DFT results

Compound & Symmetry & System & Functional & Remark & Result & measured \\
\hline
W$_2$Ta intermetallic & P-3m1 & (10-10) slab, 11.8 Å slab & PBE & - & ⟨d$_{NN}$⟩ 2.667 Å; film thickness t from the outermost nuclear positions 10.13 Å; minimum distance between any two atoms 2.550 Å & - \\
PtPdSe$_2$S$_2$ & P2$_1$/c & (010) slab, 5.6 Å slab & LDA & - & IP 5.37 eV & - \\
MgO (magnesium oxide) & - & - & r²SCAN & - & a-axis lattice constant 4.195 Å; ρ 3.627 g/cm³; ⟨d$_{NN}$⟩ 2.097 Å; minimum distance between any two atoms 2.097 Å & a = 4.2 Å (rock salt, powder XRD), density 3.6 g/cm³ (periclase, 298 K) \\
La$_6$In$_2$CO & P4/mmm & selenium on the oxygen site, substituted fraction x = 1/4 & PBE+D3 & doubtful: it includes the strain energy of another functional's geometry & substitutional energy 3.51 eV & - \\
SnGeSb4Te6Se2 & - & sheet & PBEsol & - & ⟨d$_{NN}$⟩ 2.889 Å; thickness between the outermost atoms 10.97 Å; a-axis lattice constant 4.188 Å; b 7.274 Å; Te–neighbour distance averaged over the 3 closest atoms 3.006 Å; Se–neighbour distance averaged over the 3 closest atoms 2.790 Å & - \\
Ta2HfSi6 & C222 & (001) surface, 6.6 Å film & PBEsol & - & DOS near E$_F$ (about ±0.2 eV) 0.938 states/eV per atom & - \\
alpha-cristobalite SiO$_2$ & - & - & HSE06@PBE & - & calculated E$_g$^dir 7.558 eV & SiO2 (P42/mnm): optical gap 8.75 eV (single crystal, 290 K, optical absorption threshold) \\
Sc$_5$AlN$_6$ (scandium aluminum nitride) & C2/m & (100) slab, 13.2 Å slab & PBE & doubtful: it includes the strain energy of another functional's geometry & E$_{surf}$ 1.02 J/m² & - \\
Si2CGe & P-4m2 & neutral C interstitial, 32-atom cell & GFN1-xTB (tight binding) & - & DOS near E$_F$ (about ±0.4 eV) 0.155 states/eV per atom & - \\
ordered Ga$_{0.5}$Al$_{0.5}$As & R3m & (11-20) slab, 6.0 Å slab & PBEsol & - & calculated energy gap 0.17 eV & - \\
Ga5PAs4 & R3m & (11-20) surface, 4.0 Å film & LDA & doubtful: it includes the strain energy of another functional's geometry & E$_{surf}$ 0.68 J/m² & - \\
BaB$_2$S$_4$ & Cc & neutral boron interstitial, pure-element reservoirs, 28-atom supercell & optB88-vdW & doubtful: it includes the strain energy of another functional's geometry & formation enthalpy 2.83 eV & - \\
WSTe & R3m & 2D slab, 3 monolayers & PBE+D3(BJ) & - & ⟨d$_{NN}$⟩ 2.522 Å; thickness between the outermost atoms 16.24 Å; average interlayer spacing 6.415 Å & - \\
Al2PAs & Pmn21 & (100) surface, 5.9 Å film & WC & - & IP 5.38 eV & - \\
ilmenite-type LiAsO$_3$ & - & phosphorus on the oxygen site, substituted fraction x = 1/24 & r²SCAN & doubtful: the cells may differ in a second way, such as a distortion that only some of them made, so their differences needn't come from the stated change & a-axis lattice constant 4.915 Å; unit cell dimension c 15.17 Å; average nearest-neighbor distance at the 3-coordinate dopant site 2.420 Å; volume change per atom 7.119 % & - \\
ZrVN$_2$ (zirconium vanadium nitride) & P-3m1 & neutral carbon at an interstitial site, biaxial ε$_∥$ = -4.5%, (0001) plane in the ordered lattice's basis, cell size 36 atoms & PBEsol & - & DOS near E$_F$ (about ±0.4 eV) 0.483 states/eV per atom & - \\